According to r2SCAN, Cu3AsS4 (space group P-43m) has a cell volume per atom of 22.7 Å^3/atom. In experiments on Cu3AsS4 (Pmn21), the volume is 18.46 Å³/atom (diffraction).
According to the study of a defect (r²SCAN+rVV10, against HSE06's band edges), an interstitial C atom in SnMgAsP (space group I2$_{1}$2$_{1}$2$_{1}$, no. 24) has an E$_{form}$ (mid-gap Fermi level, growth conditions favoring the defect) of 3.73 eV and a midgap interstitial formation energy E$_{form}$ relative to the elemental phase of 3.73 eV.
According to DD-RSH-CAM with spin-orbit coupling, Sn$_{3}$Li$_{4}$O$_{8}$ (space group P4$_{1}$32, no. 213) has a calculated bandgap difference (lowest direct − fundamental, DD-RSH-CAM) of 0.00 eV.
At the r2SCAN level, Co$_{3}$Y$_{2}$Ge$_{5}$ (space group Ibam, no. 72) shows a bulk elastic modulus of 123 GPa.
At the HSE06 level, In$_{20}$La$_{12}$O$_{47}$Se (space group P1, no. 1) shows a calculated band gap of 2.87 eV.
At the r²SCAN+rVV10 level, the (111) facet of InSn$_{16}$B$_{7}$F$_{56}$ (space group Cm, no. 8) (remark: perhaps lowered by a distortion) shows a specific surface energy of 0.29 J/m².
According to r²SCANh, SnGe11N16 (space group Pm) has a formation energy from the elements of -0.13 eV atom⁻¹.
According to r²SCAN+rVV10, Mo$_{7}$La$_{7}$O$_{30}$ (space group R$\bar{3}$, no. 148) has a shear modulus μ of 59 GPa and a Young's modulus of 154 GPa.
At the HSE06, as a correction to r²SCAN level, the (11$\bar{1}$) facet of Y$_{2}$O$_{4}$ (space group C2/m, no. 12) shows a HSE06 electron affinity of 0.87 eV and an ionization energy (HSE06) of 6.67 eV.
At the r2SCAN level, Ni$_{2}$RbS$_{2}$ (space group I4/mmm, no. 139) (remark: the magnetic order is undecided) shows a largest atomic magnetic moment of 1.14 μB, a μ$_{0M}$ of 0.36 T, a magnitude of the spin polarization at the Fermi level of 48 % and a ferromagnetic stabilization energy relative to the lowest competing magnetic order of 1 meV per magnetic atom.
At the PBEsol level, the (131) facet of Nb$_{2}$Ti (space group Cmcm, no. 63) shows an E$_{vac}$ − E$_{F}$ of 4.58 eV.
According to r2SCAN, ScY$_{4}$Si$_{2}$B$_{8}$ (space group P4/mbm, no. 127) has a shear modulus μ of 115 GPa and a Young's modulus of 269 GPa.
According to HSE06, SnBeAg$_{2}$S$_{4}$ (space group I$\bar{4}$2m, no. 121) has a calculated E$_{g}$ (direct) of 1.47 eV and a calculated E$_{g}$^SOC of 1.46 eV.
According to r2SCAN, the (110) facet of BaCa(O2)2 (space group P-1, No. 2) has a specific surface energy of 0.36 J/m².
According to RPBE, the (001) facet of La$_{5}$PSe$_{4}$ (space group I4/mmm, no. 139) has an E$_{ad}$ of N using RPBE of 0.29 eV.
At the r²SCAN+rVV10 level, the (150) facet of RhBaAs$_{2}$ (space group Cmcm, no. 63) shows an E$_{vac}$ − E$_{F}$ of 3.56 eV.